{"compound": "Cl₆Fr₂LiTl₃", "space_group": "#38", "method": "PET-MAD-S 1.6 (machine-learned potential)", "mean atomic volume [Å³ per atom]": 36.9}
{"compound": "Al₄Pt₂Ru", "space_group": "#166", "system": "-1% uniaxial strain along [0001]", "method": "r²SCAN", "mean atomic volume [Å³ per atom]": 15.0}
{"compound": "Cu2CdGeSeTe3", "space_group": "Cm", "method": "PBEsol", "mean atomic volume [Å³ per atom]": 26.5}
{"compound": "CuNaSe", "space_group": "#194", "method": "PET-OMat-S (machine-learned potential)", "mean atomic volume [Å³ per atom]": 20.5, "experiment": "CuNaSe (P4/nmm): volume 19.11 Å³/atom (diffraction)"}
{"compound": "cubic perovskite O₃SiSr", "method": "revTPSS", "mean atomic volume [Å³ per atom]": 9.9, "experiment": "O3SiSr (C2/c): volume 14.92 Å³/atom (293 K, diffraction)"}
{"compound": "NaHS", "space_group": "I4/m", "method": "PBEsol+D3", "mean atomic volume [Å³ per atom]": 15.9}
{"compound": "PtAgCu2", "space_group": "P2/m", "method": "EAM (force field)", "mean atomic volume [Å³ per atom]": 13.6}
{"compound": "AgAlAuY", "space_group": "#216", "method": "revTPSS", "mean atomic volume [Å³ per atom]": 19.2}
{"compound": "Cd₃S₂Te₂Zn", "space_group": "#156", "system": "at 4.5 GPa", "method": "optB88-vdW+U", "mean atomic volume [Å³ per atom]": 26.6}
{"compound": "Mo3WO8", "space_group": "Pm-3m", "method": "PBEsol", "mean atomic volume [Å³ per atom]": 9.8}
{"compound": "CdCl₃ISr", "space_group": "#160", "method": "PBEsol", "mean atomic volume [Å³ per atom]": 31.3}
{"compound": "GaPdSc", "space_group": "#63", "method": "r²SCAN", "mean atomic volume [Å³ per atom]": 17.2}
{"compound": "CaO2", "space_group": "C2/c", "system": "+1% uniaxial strain along [010]", "method": "PBEsol", "mean atomic volume [Å³ per atom]": 12.2}
{"compound": "GaInSSe", "space_group": "#8", "system": "-0.75% biaxial strain in the (001) plane", "method": "r²SCAN+D3(BJ)", "mean atomic volume [Å³ per atom]": 23.9}
{"compound": "CuIrNbRu", "space_group": "#47", "method": "r²SCAN", "mean atomic volume [Å³ per atom]": 14.2}
{"compound": "AlMo₆Si", "space_group": "#200", "method": "TPSS", "mean atomic volume [Å³ per atom]": 14.9}
{"compound": "CaYRh4", "space_group": "F-43m", "method": "r²SCAN+SOC", "mean atomic volume [Å³ per atom]": 17.6}
{"compound": "Zr2MoPd", "space_group": "Fm-3m", "method": "OFR2", "mean atomic volume [Å³ per atom]": 18.0}
{"compound": "LuTiSn", "space_group": "P4/nmm", "method": "N12", "mean atomic volume [Å³ per atom]": 22.3}
{"compound": "Al₄AsP₂Sb", "space_group": "#160", "system": "at 2 GPa", "method": "LDA", "mean atomic volume [Å³ per atom]": 22.0}
{"compound": "CuC₂NH₂Br", "space_group": "#2", "system": "-1.2% biaxial strain in the (010) plane", "method": "r²SCAN+D3(BJ)", "mean atomic volume [Å³ per atom]": 13.2, "experiment": "unstrained CuC2NH2Br (P-1): volume 13.89 Å³/atom (120 K, diffraction)"}
{"compound": "AuGeIn₂Sr", "space_group": "#107", "system": "+0.5% uniaxial strain along [110]", "method": "PBEsol", "mean atomic volume [Å³ per atom]": 24.1}
{"compound": "Al₃Ga₂PtSc₃", "space_group": "#189", "method": "AM05", "mean atomic volume [Å³ per atom]": 17.3}
{"compound": "C₅Nb₂Si₂Ta", "space_group": "#156", "method": "HSEsol", "mean atomic volume [Å³ per atom]": 12.4}
{"compound": "NaSbSe₂", "space_group": "#160", "method": "WC", "mean atomic volume [Å³ per atom]": 25.8}
{"compound": "H₆HgRuSr", "space_group": "#160", "method": "AM05", "mean atomic volume [Å³ per atom]": 11.1}
{"compound": "Hf2Al", "space_group": "P63/mmc", "method": "PBEsol", "mean atomic volume [Å³ per atom]": 19.3}
{"compound": "AsBa₂Li₂P", "space_group": "#187", "method": "r²SCAN", "mean atomic volume [Å³ per atom]": 26.4}
{"compound": "As₅GaIn₆Sb₂", "space_group": "#160", "method": "r²SCAN", "mean atomic volume [Å³ per atom]": 29.5}
{"compound": "At₃CsRb₂", "space_group": "#164", "method": "N12", "mean atomic volume [Å³ per atom]": 58.0}
{"compound": "AlCuTe₂", "space_group": "#122", "system": "+1.5% biaxial strain in the (100) plane", "method": "r²SCAN0", "mean atomic volume [Å³ per atom]": 27.6}
{"compound": "C₄Hf₂NbTa", "space_group": "#139", "method": "PET-OMat-S (machine-learned potential)", "mean atomic volume [Å³ per atom]": 11.9}